Simulation summary

wurtzite CdTe (space group P63mc), +0.5% uniaxial strain along [0001] / LDA (remark: without LO-TO splitting) / top optical phonon: 153 cm⁻¹ [measured: unstrained CdTe (F-43m): highest zone-centre phonon 141 cm⁻¹ (Raman scattering)]
AgAuCu$_2$Sn$_8$ (space group I4/mmm) / SevenNet-l3i5 (machine-learned potential) (remark: without LO-TO splitting) / top optical phonon: 121 cm⁻¹
As$_2$Se$_3$ (space group C2/m), ε_[100] = +1.5%, uniaxial / r2SCAN+D3(BJ) (remark: without LO-TO splitting) / top optical phonon: 252 cm⁻¹
Sn2Se3 (space group R-3m), on the lattice of Sn2Te3 / r2SCAN+rVV10 (remark: without LO-TO splitting) / top optical phonon: 180 cm⁻¹
TiIr$_2$Al (space group Fm$\bar{3}$m), lattice fixed to that of TiCo$_2$Al / PBEsol (remark: without LO-TO splitting) / top optical phonon: 421 cm⁻¹
Pd$_5$Pb$_7$ (space group I4mm) / SevenNet-l3i5 (machine-learned potential) (remark: without LO-TO splitting) / top optical phonon: 160 cm⁻¹
HfPtS$_2$Se$_2$ (space group P$\bar{3}$m1) / BEEF-vdW (remark: without LO-TO splitting) / top optical phonon: 310 cm⁻¹
Sc$_2$GeC (space group R3m) / MACE-MPA-0 (machine-learned potential) (remark: without LO-TO splitting) / top optical phonon: 435 cm⁻¹
MgSe (space group R3m) / r²SCAN (remark: without LO-TO splitting) / top optical phonon: 318 cm⁻¹
In4AlN5 (space group I-4m2) / PET-OMat-S (machine-learned potential) (remark: without LO-TO splitting) / top optical phonon: 614 cm⁻¹
Nb$_2$VCu (space group Ama2) / SevenNet-0 (machine-learned potential) (remark: without LO-TO splitting) / top optical phonon: 226 cm⁻¹
PbSn$_2$Te$_3$ (space group P$\bar{3}$m1) / PET-OMAD-S (machine-learned potential) (remark: without LO-TO splitting) / top optical phonon: 129 cm⁻¹
Zr$_4$CN (space group Cmmm), under biaxial strain of -2% in the (010) plane / PET-OMAD-S (machine-learned potential) (remark: without LO-TO splitting) / top optical phonon: 646 cm⁻¹
SrLaYAg (space group P4mm) / PET-OMat-S (machine-learned potential) (remark: without LO-TO splitting) / top optical phonon: 118 cm⁻¹
PbSi3CGe3 (space group Pmm2) / PBEsol (remark: without LO-TO splitting) / top optical phonon: 749 cm⁻¹
HfAuZnIn (space group F-43m) / PET-OMAD-S (machine-learned potential) (remark: without LO-TO splitting) / top optical phonon: 147 cm⁻¹
Yb$_6$NbO$_{12}$ (space group R$\bar{3}$), lattice fixed to that of Y$_6$NbO$_{12}$ / MACE-MPA-0 (machine-learned potential) (remark: without LO-TO splitting) / top optical phonon: 716 cm⁻¹
LuIrSi3 (space group I4mm) / HSE06 (remark: without LO-TO splitting) / top optical phonon: 447 cm⁻¹
Ba$_2$CaSb$_2$ (space group P$\bar{3}$m1) / PET-MAD-S 1.6 (machine-learned potential) (remark: without LO-TO splitting) / top optical phonon: 139 cm⁻¹
Hf$_4$NiZn (space group Cmmm), lattice fixed to that of Hf$_4$PdZn / PBEsol (remark: without LO-TO splitting) / top optical phonon: 171 cm⁻¹
Ga$_3$Al$_2$N$_4$Sb (space group R3m) / SevenNet-l3i5 (machine-learned potential) (remark: without LO-TO splitting) / top optical phonon: 709 cm⁻¹
PbGe$_2$Si$_5$ (space group Cm) / PET-MAD-S 1.6 (machine-learned potential) (remark: without LO-TO splitting) / top optical phonon: 494 cm⁻¹
Sn$_2$PbSi (space group P$\bar{6}$m2), lattice fixed to that of Sn$_2$GeSi / r²SCAN (remark: without LO-TO splitting) / top optical phonon: 475 cm⁻¹
Sn$_4$CdS$_3$Se$_2$ (space group I4mm), lattice fixed to that of Pb$_4$CdS$_3$Se$_2$ / PBEsol (remark: without LO-TO splitting) / top optical phonon: 216 cm⁻¹